DFT results

Calculations on Ag9Cu [P4/mmm] with HSE yield a near-Fermi-level density of states (DOS, window half-width ≈ 0.2 eV) of 0.237 states/eV per atom.
With HSE, we obtain for CaFe2SiP(100) [I4mm, no. 107] (3.9 Å film) (remark: doubtful) a VBM depth below vacuum of 4.08 eV.
With r²SCAN, we obtain for Rh substituting for In in InS [Pnnm] (1 in 16) a calculated largest spacing between adjacent energy levels near the Fermi level of 1.226 eV and a calculated electronic gap between occupied and empty levels of 1.226 eV. Experimentally, undoped InS (Pnnm) has a band gap of 1.9 eV (single crystal, 300 K, optical measurements).
With WC, we obtain for HfPdCuIn [F-43m, no. 216] a calculated Eg of 0.00 eV.
With MACE-MPA-0 (machine-learned potential), we obtain for MgZr2Ti(110) [P4/mmm, no. 123] (6.4 Å film) a surface energy σ of 1.28 J/m2.
Calculations on the (010) surface of Mg3LaY2Ir3 [Amm2] (18.8 Å film) with r²SCAN yield a WF of 2.97 eV.
Calculations on Sc2BiSbSe6 [Cm, no. 8] with rev-vdW-DF2 yield a calculated Eg of 0.96 eV.
With SevenNet-l3i5 (machine-learned potential), we obtain for O substituting for S in Mg4STe3 [Pmn21] (1 in 4) a substitutional energy of -1.48 eV.
Calculations on Sb substituting for Cd in CdZn4SeTe4 [Cm] (1 in 5) with r²SCAN yield a total magnetic moment per cell of 1 Bohr magnetons and a maximum site-projected spin moment of 0.336 Bohr magnetons.
With r²SCAN+SOC, we obtain for a neutral Ir vacancy (site 3 of 3) in Ca2Ir4ZnGe3 [P-4m2, no. 115] (30-atom cell, from the pure elements) (remark: doubtful: it includes the strain energy of another functional's geometry) a formation enthalpy of 0.85 eV.
With GGA-PBEsol, we obtain for W6CoNi3Al6 [P-6, no. 174] (remark: doubtful: the cell and its end members may not have kept one structure) a mixing energy relative to W3Co2Al3 and W3Ni2Al3 in the P-62m structure of 1.488 meV/atom.
Calculations on neutral interstitial Mg in KMgAuSe2 [P2/c, no. 13] (30-atom cell) with r²SCAN yield a maximum atomic displacement in the host lattice of 2.932 angstrom.
Calculations on a neutral O vacancy (next to 2 Ti) in Sr4TaTi3O12 [Im-3m, no. 229] (40-atom cell, from the pure elements) with SevenNet-0 (machine-learned potential) yield a formation enthalpy of 5.73 eV.
Calculations on kaliochalcite (KH3Cu2S2O10) with HSE yield a calculated electronic gap between occupied and empty levels of 3.811 eV and a maximum site-projected spin moment of 0.797 Bohr magnetons.
With GGA-PBEsol, we obtain for Zr-site Hf (next to 6 Te) in a sheet of Zr2SeTe3 (1 in 12) a WF of 4.94 eV.
Calculations on Sb-site Sn in Mg2RhCoSb2 [C2/c, no. 15] (1 in 8) with GGA-PBEsol yield a near-Fermi-level density of states (DOS, window half-width ≈ 0.4 eV) of 0.578 states/eV per atom, a spin polarisation near the Fermi level of -1.09 %, a total magnetic moment per cell of 3.373 Bohr magnetons and a maximum site-projected spin moment of 0.805 Bohr magnetons.